Ru2Ba2AsPF2 (Imma, #74) | vdW-DF3-opt2 | volume: 20 Å³/atom
C5H10N10O2 (P-1), at 2 GPa | HSE06+D3 | lattice constant a: 6.860 Å | lattice constant b: 7.596 Å | lattice constant c: 9.884 Å | density: 1.624 g/cm³ | mean distance to the nearest neighbour: 1.128 Å | shortest distance from H to its first shell of neighbours: 1.026 Å; vs experiment: C5H10N10O2 (P-1): a = 7.296, b = 7.97, c = 10.126 Å (single crystal, 100 K, single-crystal X-ray diffraction, on the paper's own axes)
Ga6Hg2CdHf3 (C2/m, #12), at 6 GPa | r2SCAN | volume: 17 Å³/atom
NaRhBr6 (R-3) | r2SCAN | volume: 28 Å³/atom
GaFe5 (P4/mmm, #123), with the lattice vectors of Fe5Si | PBEsol (remark: doubtful: it relaxed to a cell whose proportions differ from the given one's by over 8%) | density of states within about 0.2 eV of the Fermi level: 1.177 states/eV per atom | spin polarisation near the Fermi level: 16.48 % | shear modulus (Hill average): 100.8 GPa | Young's modulus (Hill average): 262.2 GPa | elastic constant C11: 282.6 GPa | elastic constant C12: 159.0 GPa
Cr2NbVO8 (Pmmm) | BLYP | volume: 11 Å³/atom
NbTiHfCo6Si6 (Fmm2, #42) | TM (remark: doubtful: it includes the strain energy of another functional's geometry) | energy of formation: -0.7 eV/atom
Cu3PtY2La2 (Pmm2, #25), Pmm2 ordering, 50% unlike pairs | r2SCAN | density of states within about 0.4 eV of the Fermi level: 0.806 states/eV per atom | energy relative to the Pmm2 order with 75% unlike pairs: -4.595 meV/atom
Sc2GeS4 (Fd-3m, #227), with the lattice vectors of Sc2GeSe4 | SevenNet-0 (machine-learned potential) | shear modulus (Hill average): 4.46 GPa | Young's modulus (Hill average): 12.79 GPa | elastic constant C11: 56.46 GPa | elastic constant C12: 20.31 GPa | elastic constant C44: 0.76 GPa | Poisson's ratio (Hill average): 0.434
RhCu2Al4 (Cmmm) | HSEsol | volume: 14 Å³/atom
Cu2NiBa (R3m, #160), -1% equibiaxial strain in (0001) | r2SCAN | strain normal to the (0001) plane: 0.460 %
pyrite-type SiN2, under uniaxial strain of +1.2% in the [001] direction | r2SCAN (remark: doubtful) | hole mass (harmonic mean over directions): 0.703 m_e
Cu2NiFe (I-4m2, #119) | LDA | density of states within about 0.2 eV of the Fermi level: 0.833 states/eV per atom | mean Fermi velocity: 2.747 10⁵ m/s | spin polarisation near the Fermi level: -61.54 % | shear modulus (Hill average): 77.29 GPa | Young's modulus (Hill average): 206.7 GPa | elastic constant C11: 264.3 GPa
rutile SnO2 (P42/mnm), +0.8% uniaxial strain along [110] | rigid-ion Morse (force field) | energy relative to the unstrained cell: 0.909 meV/atom | uniaxial stress, positive in tension: 3.019 GPa
LiBa4Nb3O12 (Im-3m) | SevenNet-0 (machine-learned potential) | shear modulus (Hill average): 71.65 GPa | Young's modulus (Hill average): 179.7 GPa | elastic constant C11: 211.1 GPa | elastic constant C12: 76.90 GPa | elastic constant C44: 74.85 GPa | Poisson's ratio (Hill average): 0.254
VFe2C (Pna21), -2.25% uniaxial strain along [100] | BEEF-vdW | net moment: 0.4 μB/atom
Na3InCl6 (R3), at 2 GPa | r2SCAN+SOC | volume: 23 Å³/atom
Zr3SnN (Cmcm), on the lattice of Ti3SnN | HISS | computed band gap: 0.0 eV
PtMn3 (Pm-3m, #221) | rMS-RPBEl (remark: not the ground state; doubtful) | energy of formation: 0.0 eV/atom
GaAlSb2 (Cm) | MACE-MPA-0 (machine-learned potential) (remark: without LO-TO splitting) | top optical phonon: 201 cm-1
NiMnCo2Fe6 (I4mm, #107), I4mm ordering, 71% unlike pairs | PET-OMat-S (machine-learned potential) | energy of formation: 0.0 eV/atom
L10 NiFe (P4/mmm), +1.5% uniaxial strain along [100] | r2SCAN (remark: not the ground state) | net moment: 0.1 μB/atom; vs experiment: unstrained Fe0.5Ni0.5 (alloy, Fm-3m): saturation moment per atom = 1.65 μB (magnetisation)
BaSrAu3 (Amm2), at 4 GPa | SOGGA | density of states within about 0.2 eV of the Fermi level: 0.459 states/eV per atom
BiInRb2I6 (R3, #146) | r2SCAN | volume: 49 Å³/atom
Sb2STe2 (C2/m, #12), with the lattice vectors of In2STe2 | r2SCAN+D3(BJ) | mean distance to the nearest neighbour: 2.744 Å | mean distance from the Sb site to its first shell of neighbours: 2.572 Å
Se (selenium) (Cmme, #67) | optB88-vdW | computed smallest direct gap: 0.318 eV; vs experiment: Se (P3221): smallest direct gap = 1.95 eV (at an unstated temperature)
TaCu5 (P-62m) | MACE-MPA-0 (machine-learned potential) | shear modulus (Hill average): 56.00 GPa | Young's modulus (Hill average): 150.5 GPa | energy relative to the P4/mmm structure: 32.08 meV/atom | Poisson's ratio (Hill average): 0.344 | longitudinal speed of sound in a polycrystal: 4.699 km/s | transverse speed of sound in a polycrystal: 2.294 km/s
Ca2HfTiO6 (I4/m), +2.4% uniaxial strain along [100] | r2SCAN | energy relative to the unstrained cell: 4.552 meV/atom | uniaxial stress, positive in tension: 5.273 GPa
orthorhombic barium disilicide, +0.75% equibiaxial strain in (010) | B1WC | computed smallest direct gap: 1.682 eV; vs experiment: BaSi2 (Pnma): smallest direct gap = 1.39 eV (film, 500 nm, 295 K, direct absorption edge from photocurrent spectrum)
LiAgBa2Te2F2 (P-4m2, #115) | GW (G0W0 from HSE06) | computed smallest direct gap: 3.516 eV | median energy of the optical transitions: 6.425 eV
BaPbCl4 (P4/mmm) | r2SCANh | computed smallest direct gap: 4.740 eV
V3Nb (P4/nmm, #129) | HSE06 | density of states within about 0.2 eV of the Fermi level: 1.025 states/eV per atom